Computed values

* MnP-type NiGe(100) surface, 10.6 Å film: WC work function φ 4.57 eV
* trigonal Te(10-11) surface, 14.8 Å film: PBEsol work function φ 5.22 eV [measured: Te (P3121): work function = 4.73 eV (approximate, photoelectric threshold)]
* In2AlNSb2(100) surface in I-4m2, #119, 6.2 Å film: PBEsol work function φ 4.45 eV
* TaWMo2(110) surface in Fm-3m, #225, 9.0 Å film: PBE work function φ 4.57 eV
* Cs2IrCl6 in Fm-3m, (111) surface, 17.5 Å film: PBEsol work function φ 5.60 eV
* ordered Hf0.5Ti0.5GeSi(100) surface in C2, #5, 6.5 Å film: PBE work function φ 4.11 eV
* ordered Zr0.5Ti0.5Si, (100)-oriented film, about 8 Å thick (on the ordered crystal's own axes), with Ta for the outermost Ti: PBE work function φ 3.87 eV
* Pt2NiCd(010) surface in C2/m, #12, 8.3 Å film: r2SCAN work function φ 4.65 eV
* TaSTe in R3m, #160, freestanding sheet, 1 layer: PBE+D3(BJ) (remark: doubtful) work function φ 4.09 eV
* WSiC2(11-20) surface in R3m, #160, 9.3 Å film: WC work function φ 4.58 eV
* ordered PtGe0.5Si0.5(010) surface in P21/m, #11, 7.3 Å film: revPBE work function φ 4.62 eV
* tetragonal WSi2(101) surface in I4/mmm, #139, 14.8 Å film: PBEsol work function φ 5.08 eV [measured: WSi2 (I4/mmm): work function = 4.7 eV (300 K)]
* Pd(111) surface, 6.7 Å film: optB86b-vdW work function φ 5.51 eV [measured: work function = 5.55 eV ((111) face)]
* InBi(100) surface in P4/nmm, #129, 7.3 Å film: LDA work function φ 4.05 eV
* ordered Sc0.5In0.5N, (100)-oriented film, about 10 Å thick ({110} on the underlying cubic axes): PBEsol (remark: doubtful) work function φ 3.99 eV
* L12 TaIr3(111) surface in Pm-3m, #221, 4.5 Å film: optB88-vdW work function φ 4.67 eV
* TiMo, (010)-oriented film, about 9 Å thick ({110} on the underlying cubic axes): r2SCAN work function φ 4.72 eV
* CsCl-type NiAl(110) surface, 8.2 Å film: PBE work function φ 4.77 eV [measured: work function = 4.81 eV (CsCl structure (B2), (110) face, photoemission low-energy cutoff)]
* Ag2In5(100) surface in C2/m, #12, 5.0 Å film: r2SCAN work function φ 4.12 eV
* CoAl6, (001)-oriented film, about 13 Å thick, with Ti for the outermost Al: PBE work function φ 3.30 eV
* WMo2Si6 in C222, (001) surface, 6.6 Å film: r2SCAN+rVV10+SOC work function φ 4.30 eV
* Mn2CoO3(001) surface in Immm, #71, 13.4 Å film: PBE work function φ 3.39 eV
* TaGe2 in P6222, (0001) surface, 11.4 Å film: rSCAN work function φ 4.48 eV
* theta-Al2Cu(101) surface, 3.8 Å film: LDA work function φ 4.64 eV